DFT results

[RS-DDH] 2H-gallium monosulfide, Ga-site Fe, site fraction 1/16 (remark: doubtful): calculated widest gap near the Fermi level = 1.188 eV [measured: undoped GaS (P63/mmc): band gap 2.5 eV]
[HSE06 hybrid DFT] Fe2CuInSe4 [I-42m]: calculated widest gap near the Fermi level = 1.688 eV, calculated gap between filled and empty levels = 1.688 eV, largest spin moment on one atom = 3.513 μB
[B3LYP] Eu2H3Cl [P-3m1] (remark: doubtful): calculated widest gap near the Fermi level = 2.017 eV, calculated gap between filled and empty levels = 2.017 eV
[N12-SX] Mg2SeI2, Se-site Te in a sheet, site fraction 1/7: calculated widest gap near the Fermi level = 3.462 eV, calculated gap between filled and empty levels = 3.462 eV
[HSE06 hybrid DFT] AuKRbP [Amm2], P-site Sn (4-fold site), site fraction 1/8: calculated widest gap near the Fermi level = 0.754 eV, calculated gap between filled and empty levels = 0.515 eV, net spin moment of the cell = 1 μB, largest spin moment on one atom = 0.176 μB
[HSE06 hybrid DFT] Ba2V2O7 [C2/m]: calculated widest gap near the Fermi level = 4.883 eV, calculated gap between filled and empty levels = 4.883 eV [measured: Ba2V2O7 (P-1): band gap 3.09 eV (powder, UV-visible absorption edge)]
[rev-vdW-DF2] Mo2S2SeTe [P3m1]: calculated widest gap near the Fermi level = 0.523 eV, calculated gap between filled and empty levels = 0.523 eV
[DFT (PBEsol)] double perovskite InNaRb2F6, neutral F self-interstitial, supercell of 30 atoms: calculated widest gap near the Fermi level = 4.429 eV, calculated gap between filled and empty levels = 0.912 eV
[HSE06 hybrid DFT] HfSn2F8, Sn-site Pb in a sheet, site fraction 1/8: calculated widest gap near the Fermi level = 5.718 eV, calculated gap between filled and empty levels = 5.718 eV
[r²SCANh] stannite CZGSe [I-42m], Ge-site Mn, site fraction 1/4 (remark: doubtful: the run may have ended in a false, metastable or unconverged electronic or spin state): calculated widest gap near the Fermi level = 0.211 eV, calculated gap between filled and empty levels = 0.000 eV [measured: undoped Cu2ZnGeSe4 (phase not stated): band gap 1.63 eV (direct)]
[PBEsol+D3(BJ)] strontium carbonate [Ama2], C-site Si, site fraction 1/6: calculated widest gap near the Fermi level = 4.244 eV, calculated gap between filled and empty levels = 4.244 eV
[HSE06 hybrid DFT] 2H-CuScO2 [P63/mmc], Sc-site W, site fraction 1/8: calculated widest gap near the Fermi level = 1.965 eV, calculated gap between filled and empty levels = 1.965 eV, net spin moment of the cell = 3 μB, largest spin moment on one atom = 2.254 μB [measured: undoped CuScO2 (phase not stated): optical gap 3.3 eV]
[M06-HF] Hg3AsS4Br [P63mc]: calculated widest gap near the Fermi level = 7.303 eV, calculated gap between filled and empty levels = 7.303 eV [measured: optical gap 2.43 eV (taken as an indirect gap, at room temperature, from a Tauc plot of absorption, on a single crystal)]
[DFT-LDA] thallium arsenic selenide [R3m], neutral As-on-Se antisite, supercell of 28 atoms (remark: doubtful: the moment doesn't fit the electron count, so bands are partly filled on this k-mesh): calculated widest gap near the Fermi level = 0.368 eV, calculated gap between filled and empty levels = 0.000 eV [measured: undoped Tl3AsSe3 (R3m): band gap 1.3 eV]
[r2SCAN meta-GGA] LiScIrSb [F-43m], Na substituting for Li, 25% Na: calculated widest gap near the Fermi level = 0.875 eV, calculated gap between filled and empty levels = 0.875 eV
[AM05] alpha-germanium monotelluride, Ge-site Au, site fraction 1/16: calculated widest gap near the Fermi level = 0.496 eV, calculated gap between filled and empty levels = 0.000 eV [measured: undoped GeTe (R3m): optical gap 0.8 eV (crystalline, approximate absorption edge, probably Burstein-shifted above the true gap)]
[r²SCAN50] manganese dibromide [P63mc], neutral missing Br atom (site 2 of 2), supercell of 24 atoms: calculated widest gap near the Fermi level = 3.561 eV, calculated gap between filled and empty levels = 3.173 eV, net spin moment of the cell = 39 μB, largest spin moment on one atom = 4.656 μB [measured: MnBr2 (P-3m1): band gap 5.1 eV (film, 2 layers, 1.7 K, scanning tunnelling spectroscopy)]
[DFT (PBEsol)] Cu2B2SSe3 [C2], As substituting for S, 1 in 4 (remark: doubtful: the moment doesn't fit the electron count, so bands are partly filled on this k-mesh): calculated widest gap near the Fermi level = 1.071 eV, calculated gap between filled and empty levels = 0.000 eV
[r2SCAN meta-GGA] Pb3SnSSe3 [P1], neutral Pb vacancy (site 3 of 3), 32-atom cell: calculated widest gap near the Fermi level = 0.312 eV, calculated gap between filled and empty levels = 0.312 eV
[DFT-LDA] perovskite ZrLaNO2, N-site S, site fraction 1/8: calculated widest gap near the Fermi level = 1.578 eV, calculated gap between filled and empty levels = 0.000 eV [measured: undoped ZrLaNO2 (Pnma): band gap 2.8 eV]
[DFT (PBEsol)] Al2Ga4PAs5 [R3], As-site Te (site 2 of 3), site fraction 1/20: calculated widest gap near the Fermi level = 0.772 eV, calculated gap between filled and empty levels = 0.000 eV
[TM] AlIn4P4Sb [Imm2], neutral interstitial Li, supercell of 30 atoms: calculated widest gap near the Fermi level = 0.617 eV, calculated gap between filled and empty levels = 0.000 eV
[PBE0-1/3+SOC] Zr2Hf2SSe7 [P3m1]: calculated widest gap near the Fermi level = 1.984 eV, calculated gap between filled and empty levels = 1.984 eV
[DFT (PBEsol)] murdochite-type MnMg6O8, neutral O self-interstitial, supercell of 30 atoms: calculated widest gap near the Fermi level = 1.615 eV, calculated gap between filled and empty levels = 1.615 eV
[r2SCAN meta-GGA] PbK4F6 [R-3c], neutral missing Pb atom, supercell of 44 atoms: calculated widest gap near the Fermi level = 3.851 eV, calculated gap between filled and empty levels = 1.377 eV
[HSE06 hybrid DFT] TiCu3LiTe4 [P-43m], Te-site S, site fraction 1/16: calculated widest gap near the Fermi level = 1.695 eV, calculated gap between filled and empty levels = 1.695 eV [measured: undoped TiCu3LiTe4 (P-43m): band gap 1.34 eV (powder, diffuse reflectance)]
[HISS] Li9NS3 [Pm-3m]: calculated widest gap near the Fermi level = 4.020 eV, calculated gap between filled and empty levels = 4.020 eV
[HSE06 hybrid DFT] In4GaN5 [Imm2], neutral H interstitial, 30-atom cell: calculated widest gap near the Fermi level = 0.595 eV, calculated gap between filled and empty levels = 0.000 eV [measured: Ga0.2In0.8N (alloy, P63mc): band gap 0.98 eV (film, 10 K, photoluminescence)]
[TASK] AuCsS [Cmcm], S-site P, site fraction 1/8 (remark: doubtful): calculated widest gap near the Fermi level = 2.118 eV
[DD-RSH-CAM] TlYSeTe [P-6m2], neutral Se self-interstitial, supercell of 32 atoms: calculated widest gap near the Fermi level = 1.525 eV, calculated gap between filled and empty levels = 1.525 eV
[PBEsol0] ZnCu2GeTe4 [I-4], Zn-site Ca, site fraction 1/4 (remark: doubtful): calculated widest gap near the Fermi level = 1.395 eV
[AK13] Al2InSc3N6 [P-3m1], neutral In-on-Al antisite, supercell of 48 atoms: calculated widest gap near the Fermi level = 1.883 eV, calculated gap between filled and empty levels = 1.883 eV